Computed values

TaN [I41md], +1.6% biaxial strain in the (001) plane | evGW0@PBEsol | calculated lowest direct band-gap energy E_dir 1.101 eV
CsScS2 [P63/mmc], uniaxially strained by -3% along [1-100] | HSE06 (remark: without LO-TO splitting) | highest Γ-point phonon frequency 379 cm-1
Pd2In [Fd-3m] | MACE-MPA-0 (machine-learned potential) (remark: without LO-TO splitting) | highest Γ-point phonon frequency 264 cm-1
CaLaAg2 [Fm-3m] | PBEsol (remark: without LO-TO splitting) | highest Γ-point phonon frequency 168 cm-1
BaAu2GeSe4 [I222] | MS-PBEl | calculated band gap 0.82 eV
ZrW2S5Se [Cm], under 4.5 GPa pressure | r2SCAN+rVV10 (remark: without LO-TO splitting) | highest Γ-point phonon frequency 440 cm-1
ordered In0.8Ga0.2N [Imm2] | PBEsol | frequency of the lowest Γ-point optical mode (negative values denote imaginary frequencies) 75.88 cm-1
Ti3Ir2AuGa2Al [Amm2] | LDA | DOS near E_F (about ±0.2 eV) 0.459 states/eV per atom
TaPtCoAl [P4mm] | PET-OMat-S (machine-learned potential) | mean atomic volume 14.1 Å3/atom
In2Ga5N4As3 [Cm] | r2SCAN | DOS near E_F (about ±0.4 eV) 0.059 states/eV per atom
NiIn4 [Pm-3m] | HISS+SOC | calculated band gap 0.00 eV
TlZnInCl6 [P312] | r2SCAN (remark: doubtful) | electron band mass 0.77 m_0
monoclinic Ag2CO3, under +2.25% shear between [001] and [010] | PET-OMat-S+D3(BJ) (machine-learned potential) (remark: without LO-TO splitting) | highest Γ-point phonon frequency 1483 cm-1
Fe3In [Pm-3m] | HSE06 | magnetic moment 2.16 μB per atom
ZnAl2O4 spinel [Fd-3m] | mBEEF | mean atomic volume 9.5 Å3/atom [measured: volume 9.44 Å³/atom (diffraction)]
Ca2FeAgO6 [R-3], fixed Sr2FeAgO6 cell | HSE06 | magnetic moment 0.50 μB per atom
VNICl3 [P-1] | PET-MAD-S 1.6+D3(BJ) (machine-learned potential) | frequency of the lowest Γ-point optical mode (negative values denote imaginary frequencies) 47.60 cm-1
SnHgS2 [P-3m1] | r2SCAN | electron band mass 0.33 m_0
Bi4SOSe2Cl4 [Cm] | r2SCAN+D3(BJ) | electron band mass 0.77 m_0
V2MoSi2 [P4/mbm] | HISS | DOS near E_F (about ±0.2 eV) 0.373 states/eV per atom
VMo3 [Immm] | r2SCAN | mass density 9.378 g/cc | mean NN distance 2.690 angstrom | unit-cell edge length a 3.109 angstrom | unit cell dimension b 4.391 angstrom | cell parameter along the c axis 8.788 angstrom | mean bond length between the V site and its 14 nearest neighbours 2.869 angstrom
TaMo5 [Cmmm], under 15 GPa pressure | r2SCAN (remark: without LO-TO splitting) | highest Γ-point phonon frequency 294 cm-1
Sr2CdI6 [P-31m], at 3 GPa | B1WC | calculated band gap 3.06 eV
ScAgS2 [P3m1] | HSE06 | calculated band gap 2.62 eV